rSCAN run on SnZnSi2O6 (space group No. 15) finished: calculated E_gap = 3.6 eV
PBE+U run on Hf2ZrO6 (space group Immm) finished: calculated E_gap = 3.5 eV
rSCAN run on C3Si (space group No. 115) finished: calculated E_gap = 1.7 eV
DFT (PBE) run on Pt2Pd4GeSi2 (space group No. 38), +1.6% uniaxial strain along [001], other dimensions held finished: calculated E_gap = 0.0 eV
DFT-LDA run on Al2SeS (space group P-3m1), on the lattice of Ga2SeS finished: calculated E_gap = 0.9 eV
HSE06 hybrid DFT run on ScZnAlO4 (space group No. 160), -1% biaxial strain in the (0001) plane finished: calculated E_gap = 5.1 eV
HSE06@PBE run on SiO2 (space group I41/amd) finished: calculated E_gap = 7.9 eV; vs experiment: SiO2 (phase not stated): band gap 9.0 eV (indirect)
HSEsol run on ordered AsSeBr0.25Cl0.25I0.5, ultrathin sheet, +0.75% uniaxial strain along a shortest lattice vector (remark: doubtful: the k-points may have missed a band edge, or a crossing of bands) finished: calculated E_gap = 1.9 eV
GW (G0W0 from PBE) run on rutile-type ZrO2 (space group P42/mnm) finished: calculated E_gap = 5.1 eV; vs experiment: ZrO2 (P21/c): band gap 5.5 eV
DFT (PBE) run on CoAg (space group No. 187) finished: calculated E_gap = 0.0 eV
DFT (PBEsol) run on half-Heusler YNiBi (space group F-43m), +3% biaxial strain in the (001) plane, other dimensions held (remark: doubtful: the gap is so narrow that the bands may be crossed or inverted) finished: calculated E_gap = 0.1 eV
r2SCAN meta-GGA run on LiCu3In2 (space group P-3m1) finished: calculated E_gap = 0.0 eV